DFT results

DFT (r2SCAN) run on tetragonal CaAgZnSi2 in I-4m2, point defect Cd_Ag, substitution level 1/5 finished: substitutional energy = 0.39 eV
hybrid DFT (HSE06) run on orthorhombic La8N2P4BiSb in Amm2 (remark: doubtful: it includes the strain energy of another functional's geometry) finished: heat of formation = -1.57 eV per atom
DFT-PBEsol run on Hf3RuZn2 in P4/mmm (remark: without LO-TO splitting) finished: top zone-centre optical mode = 185 cm-1
hybrid DFT (HSE06) run on orthorhombic Fe4Co4PtNi (010) in Amm2, 3.6 Å slab finished: calculated bandgap energy = 0.00 eV
MACE-MPA-0 (machine-learned potential) run on V5Cr4 in I4/mmm finished: heat of formation = -0.07 eV per atom
SevenNet-0+D3(BJ) (machine-learned potential) run on CsVI3 in P63/mmc (remark: not the ground state) finished: cell volume per atom = 37.9 Å3/atom; vs lab value: volume 38.72 Å³/atom (diffraction)
BEEF-vdW run on Cu11Ga3 in Pm, neutral Ga vacancy (site 2 of 2), 28-atom cell, Ga-rich (remark: doubtful: it includes the strain energy of another functional's geometry) finished: defect formation energy = 1.17 eV
DFT (r2SCAN) run on tetragonal Hf4SiP in P4/mcc, hafnium-site vanadium, substitution level 1/16 finished: lattice constant a = 6.394 Å, c lattice constant = 5.210 Å, average nearest-neighbor distance at the 15-coordinate dopant site = 3.093 Å, ΔV_atom/V_atom = -1.695 %
PET-OMat-S (machine-learned potential) run on tetragonal Sr3Sn4Sb in I4/mcm, neutral point defect V_Sr (11-fold site), 32-atom supercell, referenced to the pure elements finished: defect formation energy = 2.79 eV
r2SCAN+D4 run on triclinic CdAl2S3Se in P1, point defect Cl_Se, substitution level 1/5 (remark: doubtful: it includes the strain energy of another functional's geometry) finished: substitutional energy = 1.32 eV
rVV10 run on InTaOBr4 in C2, sheet, 1 layer finished: valence band maximum below the vacuum level = 6.25 eV
DFT (r2SCAN) run on monoclinic Cs4HClBr2 in P2/m, point defect S_Cl, substitution level 1/4 finished: total magnetization of the cell = 0.999 μB
DFT-PBEsol run on tetragonal Ca6AuAg (100) in I4/mmm, 10.4 Å slab finished: surface energy per unit area = 0.57 J/m²
rMS-RPBEl run on rhombohedral Nb2VWC3 in R3m finished: density of electronic states g(E) within roughly 0.4 eV on either side of the Fermi level = 0.395 states/eV per atom
DFT (r2SCAN) run on monoclinic K2NiTe2 in C2/m finished: hole effective mass (harmonic mean over directions) = 2.353 m₀, isotropic shear modulus μ (Hill approximation) = 9.88 GPa, Young's modulus (Voigt–Reuss–Hill average) = 26.31 GPa, Hill-averaged Poisson ratio = 0.332, longitudinal sound velocity v_l (polycrystalline) = 3.072 km s⁻¹, S-wave velocity of the polycrystalline material = 1.541 km s⁻¹
hybrid DFT (HSE06) run on monoclinic Cu2Ga2STe3 in C2, point defect Ag_Cu, substitution level 1/8 (remark: doubtful: it includes the strain energy of another functional's geometry) finished: substitutional energy = 0.26 eV
DFT (LDA) run on monoclinic Zr2Ni7 in C2/m (remark: doubtful: it includes the strain energy of another functional's geometry) finished: heat of formation = -0.46 eV per atom; vs lab value: formation enthalpy -366 kJ/mol, or -0.421 eV per atom (by direct synthesis calorimetry)
hybrid DFT (HSE06) run on monoclinic Ca2YAu2AgIn3 in Cm, point defect Cd_Ca, substitution level 1/6 finished: substitutional energy = 1.36 eV
mTASK run on monoclinic ZrSn2S2Se4 in C2/m, sheet, thickness of 2 layers finished: E_vac − E_CBM = 5.14 eV
DFT (r2SCAN) run on Ba4SnGeP4 in P21 finished: m_e* = 0.59 m₀
v2-sregTM run on trigonal Fe2Co (11-20) in P-3m1, 7.9 Å slab finished: calculated bandgap energy = 0.00 eV
DFT-PBEsol run on tetragonal CoIrIn4 in I422 finished: cell volume per atom = 18.9 Å3/atom
optB86b-vdW run on rhombohedral ZnInAsTe (11-20) in R3m, 10.7 Å slab finished: E_vac − E_CBM = 4.41 eV
r2SCAN+D3(BJ)-ATM run on monoclinic La2YLuO6 in P2_1/c, neutral point defect V_Y, 40-atom supercell, referenced to the pure elements finished: defect formation energy = 14.00 eV